Simulation summary

Within GW (G0W0 from r²SCAN), In$_3$AlP$_3$Sb [Pm] is found to have a computed widest gap near the Fermi level of 0.496 eV and a computed gap between filled and empty levels of 0.496 eV. Experimentally, undoped ZnSnP2 (I-42d) has a band gap of 1.66 eV (298 K, direct). Within HSE, tellurium replacing zinc in chalcopyrite zinc tin diphosphide [I$\bar{4}$2d] (25% Te-doped) is found to have a computed widest gap near the Fermi level of 0.740 eV and a computed gap between filled and empty levels of 0.740 eV. Antimony replacing zinc in CdZnSeTe [I2$_1$2$_1$2$_1$] (on 1 of 8 sublattice sites) was studied in HSE, where its computed widest gap near the Fermi level equals 1.223 eV and its computed gap between filled and empty levels equals 0.000 eV. In experiments on undoped GeBi4Te7 (layered, alternating Bi2Te3 quintuple and GeBi2Te4 septuple layers, PbBi4Te7 type, P-3m1), the band gap is 0.17 eV (single crystal, 23 K, ARPES). Within rVV10, Li substituting for Bi (site 2 of 2) in GeBi4Te7 [P-3m1] (1 in 12) is found to have a computed widest gap near the Fermi level of 0.514 eV and a computed gap between filled and empty levels of 0.000 eV. Experimentally, Sr2InSbO6 (P21/c) has an optical gap of 4.0 eV (roughly, leaving aside a weak absorption at lower energies, at room temperature, by diffuse reflectance, on a powder). Sr$_2$InSbO$_6$ [C2/m] was studied in optPBE-vdW, where its computed widest gap near the Fermi level equals 1.979 eV and its computed gap between filled and empty levels equals 1.979 eV. A sheet of CuC4N2H4Cl2 was studied in HSEsol, where its computed widest gap near the Fermi level equals 2.872 eV, its computed gap between filled and empty levels equals 2.872 eV and its largest spin moment on one atom equals 0.676 μB. Arsenic replacing oxygen (next to 2 Ge and 1 Pd) in a sheet of Pd$_2$GeO$_6$ (on 1 of 30 sublattice sites) was studied in HISS, where its computed widest gap near the Fermi level equals 1.880 eV, its computed gap between filled and empty levels equals 1.880 eV, its net spin moment of the cell equals 1 μB and its largest spin moment on one atom equals 0.395 μB. Within GW (G0W0 from r²SCAN), neutral antisite magnesium on the cadmium sublattice in CsMg$_3$CdAs$_3$ [Pmm2] (32-site supercell) is found to have a computed widest gap near the Fermi level of 1.717 eV and a computed gap between filled and empty levels of 1.717 eV.